Benchmark for Ge5F12 (P21/c)

Volume
- calculated, r2SCAN+rVV10: 14.18 Å³/atom
- calculated, r2SCAN: 15.06 Å³/atom
- measured: 15.12 Å³/atom (diffraction)